When Ga_Au in Pd2Au (No. 139) (on 1 of 9 sublattice sites) is calculated with BEEF-vdW (remark: doubtful: it includes the strain energy of another functional's geometry), the substitution energy is -1.32 eV. We ran DFT-PBEsol on RhPt8 (No. 139) and found that its density of states within about 0.4 eV of the Fermi level is 1.569 states/eV per atom. When a (100) film of ScAlGe (~8 Å thick, indexed on the ordered crystal's axes) is calculated with DFT-r2SCAN, the work function is 3.22 eV. When a sheet of AsO2 (arsenic dioxide) is calculated with LAK, the ionization potential is 9.03 eV. When Be substituting for Al (site 1 of 2) in D022 NbAl3 (I4/mmm) (16.7% Be) is calculated with r²SCAN+rVV10, the density of states within about 0.4 eV of the Fermi level is 0.297 states/eV per atom. We ran DFT-r2SCAN on Ag4Al3GaSe8 (No. 1) and found that its hole mass (harmonic mean over directions) is 0.474 m_e and its energy of mixing from AgAlSe2 and AgGaSe2 in the Pna21 structure is 0.717 meV/atom. When neutral Ga_Au (site 4 of 4) in MgAu8Ga2 (No. 2) (33-site supercell) is calculated with MS-B86bl, the density of states within about 0.4 eV of the Fermi level is 0.269 states/eV per atom. When a (11-20) slab of AlBAs2 (No. 160) (9.2 Å thick) is calculated with r²SCAN+D3(BJ), the surface energy is 0.79 J/m². We ran DFT-PBEsol on the (11-20) surface of CaMg5As4 (P-3m1) (4.3 Å film) and found that its surface energy is 0.77 J/m². We ran DFT-r2SCAN on TaNbO5 (P4/nmm) and found that its onset of strong absorption (10 per μm) is 4.263 eV, its reflectance at 589 nm is 15.03 %, its refractive index at 589 nm is 2.266, its extinction coefficient at 589 nm is 0.000, its refractive index at 193 nm is 2.120 and its extinction coefficient at 193 nm is 1.428. We ran DFT-PBEsol on the (11-20) surface of TiVMo2N4 (P-6m2) (4.2 Å film) and found that its theoretical band gap is 0.00 eV. When Sc_Ca (15-fold site) in Ca3Cu8Ga3 (No. 2) (on 1 of 6 sublattice sites) is calculated with MACE-MPA-0 (machine-learned potential), the substitution energy is -0.36 eV. We ran DFT-r2SCAN on a (010) slab of K2HgTe2 (No. 12) (3.5 Å thick) and found that its ionization potential is 4.66 eV. When the (010) surface of Ge2Si5C (Cm) (7.3 Å film) is calculated with DFT-HSE06, the theoretical smallest direct gap is 0.948 eV. When a (11-20) slab of Pd5AgSn3 (No. 193) (7.9 Å thick) is calculated with MACE-MPA-0 (machine-learned potential), the surface energy is 0.85 J/m². We ran HSE06+D3 on beta-plumbous oxide (No. 57) and found that its lattice constant a is 6.047 Å, its lattice constant b is 5.649 Å, its lattice constant c is 4.702 Å, its density is 9.229 g/cm³, its mean distance to the nearest neighbour is 2.220 Å and its mean distance from Pb to its 4 nearest neighbours is 2.348 Å. As measured, it has a = 5.893, b = 5.49, c = 4.753 Å (diffraction, on the paper's own axes) and a density of 9.64 g/cm³ (massicot (orthorhombic)).